Crystal	Space group	System	Method	Remark	Result	experiment
Mg6CdZnS8	P4/mmm	-	r²SCAN+D3(BJ)	-	calculated widest gap near the Fermi level 0.757 eV; calculated gap between filled and empty levels 0.757 eV	-
Na2LiIrCl6	No. 146	point defect Cu_i⁰, supercell of 40 atoms	HSE	-	calculated widest gap near the Fermi level 2.568 eV; net spin moment of the cell 1 μB; largest spin moment on one atom 0.224 μB	-
HfPt3S8	No. 12	-	r²SCAN+D3(BJ)	-	calculated widest gap near the Fermi level 0.837 eV; calculated gap between filled and empty levels 0.837 eV	-
CdZn7SeTe7	Pm	-	r²SCANh	-	calculated widest gap near the Fermi level 1.792 eV; calculated gap between filled and empty levels 1.792 eV	-
WMoS3Te	No. 6	point defect Mo_W⁰ (next to 5 S and 1 Te), supercell of 24 atoms	r²SCAN	-	calculated widest gap near the Fermi level 0.686 eV; calculated gap between filled and empty levels 0.686 eV	-
GeO2	No. 62	point defect Ga_Ge, substitution level 1/8	DD-r²SCANH	doubtful: the run may have ended in a false, metastable or unconverged electronic or spin state	calculated widest gap near the Fermi level 3.707 eV; calculated gap between filled and empty levels 0.000 eV; largest spin moment on one atom 0.556 μB	undoped GeO2 (amorphous): optical gap = 5.6 eV (absorption edge, fused glass)
CdHgC4N4S4	No. 82	point defect P_S, with 12.5% phosphorus	vdW-DF2	-	calculated widest gap near the Fermi level 1.405 eV; calculated gap between filled and empty levels 0.683 eV	undoped CdHgC4N4S4 (I-4): band gap = 3.27 eV
NaCuMnSe2	No. 8	point defect Pb_Cu, substitution level 1/6	revM06	-	calculated widest gap near the Fermi level 2.670 eV; calculated gap between filled and empty levels 2.670 eV; net spin moment of the cell 1 μB; largest spin moment on one atom 4.507 μB	-
Sr2B2S5	No. 1	point defect B_S⁰ (site 3 of 5), supercell of 36 atoms	HISS	-	calculated widest gap near the Fermi level 1.910 eV; calculated gap between filled and empty levels 1.910 eV; net spin moment of the cell 1 μB; largest spin moment on one atom 0.133 μB	-
β-cristobalite SiO2	I-42d	-	DD-r²SCANH	-	calculated widest gap near the Fermi level 10.75 eV; calculated gap between filled and empty levels 10.75 eV	SiO2 (amorphous): band gap = 8.9 eV (approximate)
KNbO3	No. 6	point defect Rh_Nb, substitution level 1/6	sX-LDA	doubtful	calculated widest gap near the Fermi level 1.542 eV	-
Al4Sb3P	No. 215	point defect Si_Sb, with 16.7% silicon	HSE	-	calculated widest gap near the Fermi level 1.114 eV; calculated gap between filled and empty levels 0.000 eV	-
SrZrO3	No. 62	-	ωB97X	-	calculated widest gap near the Fermi level 10.51 eV; calculated gap between filled and empty levels 10.51 eV	-
Mg3Ga2Si3N8	No. 81	point defect Mg_Ga⁰ (site 2 of 2), supercell of 32 atoms	r²SCAN+D3(BJ)-ATM	-	calculated widest gap near the Fermi level 3.750 eV; calculated gap between filled and empty levels 0.000 eV	-
RbTaSBr4	No. 5	-	r²SCAN0	-	calculated widest gap near the Fermi level 3.941 eV; calculated gap between filled and empty levels 3.941 eV	-
SrSnO3	No. 11	point defect V_O⁰ (site 1 of 3), supercell of 30 atoms	r²SCAN+rVV10	-	calculated widest gap near the Fermi level 2.369 eV; calculated gap between filled and empty levels 2.369 eV	undoped SrSnO3 (Pnma): band gap = 4.0 eV (approximate value)
Sn2S3Se	No. 8	point defect As_S (site 3 of 3), with 8.33% arsenic	HSE	-	calculated widest gap near the Fermi level 0.780 eV; calculated gap between filled and empty levels 0.000 eV; net spin moment of the cell 1 μB; largest spin moment on one atom 0.260 μB	-
palmierite-type Ba3Nb2O8	-	-	BEEF-vdW	-	calculated widest gap near the Fermi level 4.801 eV; calculated gap between filled and empty levels 4.801 eV	-
SnSi2	No. 6	-	HSE	-	calculated widest gap near the Fermi level 0.795 eV; calculated gap between filled and empty levels 0.795 eV	-
Rb2TeBr4I2	No. 87	-	HSE	-	calculated widest gap near the Fermi level 2.353 eV; calculated gap between filled and empty levels 2.353 eV	-
LiSbS2	No. 148	point defect Zn_Li, with 16.7% zinc	DFT-LDA	-	calculated widest gap near the Fermi level 0.918 eV; calculated gap between filled and empty levels 0.000 eV	-
Zn3V2O8	Cmce	W substituting for Zn (site 2 of 2), 1 in 6	HSE	-	calculated widest gap near the Fermi level 1.706 eV; calculated gap between filled and empty levels 0.575 eV; net spin moment of the cell 4 μB; largest spin moment on one atom 0.832 μB	undoped Zn3V2O8 (Cmce): band gap = 2.96 eV (powder, UV-vis absorption edge with integrating sphere)
Li3CuCl4	No. 160	-	DD-RSH-CAM	-	calculated widest gap near the Fermi level 6.589 eV; calculated gap between filled and empty levels 6.589 eV	-
CsInBr3	I4/mmm	-	HLE16	-	calculated widest gap near the Fermi level 1.213 eV; calculated gap between filled and empty levels 1.213 eV	-
BaCaZnSb2	No. 36	point defect V_Sb⁰ (8-fold site), supercell of 30 atoms	GGA-PBEsol	-	calculated widest gap near the Fermi level 0.261 eV; calculated gap between filled and empty levels 0.000 eV	-
Cd5Zn2STe6	No. 1	-	DD-RSH-CAM	-	calculated widest gap near the Fermi level 1.676 eV; calculated gap between filled and empty levels 1.676 eV	-
ScAgZrS4	Imma	O substituting for S (next to 1 Ag, 2 Sc and 1 Zr), 1 in 16	SCAN+rVV10	-	calculated widest gap near the Fermi level 0.799 eV; calculated gap between filled and empty levels 0.799 eV	-
4H-SiC	P63mc	neutral Ag interstitial, 72-atom cell	HSE	-	calculated widest gap near the Fermi level 2.972 eV; calculated gap between filled and empty levels 0.000 eV	undoped SiC (4H polytype, P63mc): band gap = 3.26 eV
T-YNbO4	-	point defect Mn_Nb, substitution level 1/10	PBEsol0	-	calculated widest gap near the Fermi level 4.466 eV; calculated gap between filled and empty levels 4.466 eV; net spin moment of the cell 2 μB; largest spin moment on one atom 1.675 μB	YNbO4 (C2/c): optical gap = 4.4 eV (at an unstated temperature, from Tauc plots of transmittance, on a single crystal)
MgZnO2	No. 122	(001) biaxial strain, ε_∥ = +0.75%	WC	-	calculated widest gap near the Fermi level 2.008 eV; calculated gap between filled and empty levels 2.008 eV	Mg0.5Zn0.5O (alloy): band gap = 4.5 eV (film)
In2GaPAs2	No. 1	point defect Ga_In⁰ (site 2 of 3), supercell of 36 atoms	HSEsol	-	calculated widest gap near the Fermi level 0.760 eV; calculated gap between filled and empty levels 0.760 eV	-
Sr2CN2ClBr	No. 8	point defect I_Cl, substitution level 1/6	r²SCAN+D3(BJ)	-	calculated widest gap near the Fermi level 4.551 eV; calculated gap between filled and empty levels 4.551 eV	-